{"compound": "tetragonal ordered InP0.6Sb0.4", "space_group": "I-4m2", "method": "DFT (PBEsol)", "volume [Å³ per atom]": 29}
{"compound": "α-Zn3P2", "space_group": "P42/nmc", "system": "neutral Li interstitial, 40-atom cell, P-rich", "method": "DFT (r2SCAN)", "remark": "doubtful: it includes the strain energy of another functional's geometry", "defect formation energy [eV]": -0.4}
{"compound": "monoclinic W2SSe2Te", "space_group": "Cm", "system": "freestanding sheet, 2 ML", "method": "DFT (LDA)", "remark": "doubtful", "hole mass (harmonic mean over directions) [m_e]": 1.882}
{"compound": "alpha-GeSe", "space_group": "Pnma", "system": "freestanding sheet, layer number N = 1", "method": "DFT (LDA)", "ionization potential [eV]": 4.7, "expt.": "GeSe (orthorhombic (GeS-type, Pnma)): ionisation energy = 5.47 eV (photoemission)"}
{"compound": "trigonal WMoSeTe3", "space_group": "P3m1", "system": "substitutional arsenic on the tellurium site (site 2 of 3), substituted fraction x = 1/12", "method": "PET-OMAD-S (machine-learned potential)", "remark": "doubtful: it includes the strain energy of another functional's geometry", "substitution energy [eV]": 0.3}
{"compound": "tetragonal ordered In0.5Ga0.5N(110) surface", "space_group": "I-42d", "system": "6.8 Å slab", "method": "PET-OMAD-S (machine-learned potential)", "surface energy [J/m²]": 1.6}
{"compound": "L11 NiCu", "method": "SevenNet-l3i5 (machine-learned potential)", "energy of formation [eV per atom]": 0.0}
{"compound": "2H-GaS", "system": "neutral gallium interstitial, 32-atom simulation cell, Ga-rich chemical potentials", "method": "DFT (LDA)", "remark": "doubtful: it includes the strain energy of another functional's geometry", "defect formation energy [eV]": 1.4}